## Ni2In3 (space group P-3m1, trigonal)
GGA-PBEsol results
c-axis resistivity scaling figure of merit (ρ0λ): 18.62 10⁻¹⁶ Ω m²

## IrNi3GeSi3 (space group Pm, monoclinic)
PET-OMat-S (machine-learned potential) results
ΔEf: -0.47 eV atom⁻¹

## ordered Cd0.5Zn0.5Cl2, two-dimensional structure, ε_biax = +1.2% in plane
GGA-PBE results
conduction band minimum below the vacuum level: 3.98 eV

## stephanite (Ag5SbS4)
HSEsol results
calculated minimum vertical band gap: 1.326 eV
measured: band gap 1.62 eV (stephanite, powder, diffuse reflectance spectroscopy)

## Cr (space group Fm-3m, cubic)
WC results
remark: doubtful: it includes the strain energy of another functional's geometry
energy relative to bcc: 411.8 meV per atom

## ordered CdTe0.5S0.5 (space group P4/mmm, tetragonal)
GGA-PBEsol results
N(E) within ~0.2 eV of EF: 0.226 states/eV per atom
mean Fermi velocity ⟨vF⟩: 5.075 10⁵ m/s
Hill-averaged shear modulus GH: 31.95 GPa
aggregate Young's modulus Y (VRH): 83.02 GPa
elastic modulus C11: 108.4 GPa
elastic modulus C12: 63.08 GPa

## La6CoNi6Al16 (space group Fm-3m, cubic)
GGA-PBE results
highest spin moment of any atom: 0.000 Bohr magnetons

## pyrochlore Lu2Ti2O7 (space group Fd-3m, cubic), -2% (001) biaxial strain
MACE-MPA-0 (machine-learned potential) results
volume per atom: 11.2 Å^3/atom

## NiPtAgAl (space group F-43m)
revPBE results
N(E) within ~0.2 eV of EF: 0.546 states/eV per atom
mean Fermi velocity ⟨vF⟩: 5.612 10⁵ m/s

## Ni4TiPbO8 (space group F-43m, cubic)
RPBE results
remark: not the ground state; doubtful: it includes the strain energy of another functional's geometry
ΔEf: -1.06 eV atom⁻¹

## SbVS4 (space group P63/mmc, hexagonal), in the ferromagnetic phase
LDA results
net magnetization: 0.14 μ_B/atom

## ScInSiGeO7 (space group P1, triclinic), +2.4% (001) biaxial strain
revPBE results
calculated minimum vertical band gap: 3.357 eV

## Ti5HfCN5 (space group P3m1, trigonal)
PET-OMAD-S (machine-learned potential) results
elastic modulus C44: 195.3 GPa

## TaNbAs2O10 (space group Pm, monoclinic), in the TaNbV2O10 lattice
mBJ results
effective mass of electrons: 0.48 m₀

## La2O2Te (space group I4/mmm, tetragonal), -2% (001) biaxial strain
GGA-PBE results
(001) out-of-plane strain: 1.510 %

## ZrNbMn (space group Imma, orthorhombic)
r2SCAN+rVV10 results
net magnetization: 0.30 μ_B/atom

## NbP (space group P-6m2, hexagonal)
GGA-PBEsol results
unit-cell parameter a: 3.290 Å
unit cell dimension c: 3.320 Å
ρ: 6.608 g cm⁻³
mean nearest-neighbor separation: 2.523 Å
measured: NbP (I41md): density 6.504 g/cm³ (X-ray)

## WNb3Se7Te (space group P3m1, trigonal), +0.75% (0001) biaxial strain
GFN1-xTB (tight binding) results
N(E) within ~0.4 eV of EF: 0.841 states/eV per atom
strain energy Es: 0.770 meV per atom
mean in-plane stress σ∥ (positive = tensile): 0.746 GPa

## zinc-blende BeSe (space group F-43m), -2% uniaxial strain along [110]
PET-OMAD-S (machine-learned potential) results
strain energy Es: 3.004 meV per atom
uniaxial stress (tension positive): -2.832 GPa

## B2 RuGa
GGA-PBE results
unit-cell parameter a: 3.030 Å
ρ: 10.20 g cm⁻³
mean nearest-neighbor separation: 2.624 Å
measured: a = 3.01 Å (diffraction)

## Cs4SnPBr3 (space group P-6m2, hexagonal)
GGA-PBEsol results
ΔEf: -1.15 eV atom⁻¹

## ordered Ge0.25Si0.75 (space group R3m, rhombohedral)
PET-OMat-S (machine-learned potential) results
lowest optical-branch frequency at the BZ center (negative for an imaginary mode): 94.50 cm-1

## NbW6 (space group C2/m, monoclinic), +3% (001) biaxial strain
GGA-PBE results
N(E) within ~0.2 eV of EF: 0.384 states/eV per atom
strain energy Es: 41.55 meV per atom
mean in-plane stress σ∥ (positive = tensile): 13.32 GPa

## 2H-SnS2
LDA results
volume per atom: 21.8 Å^3/atom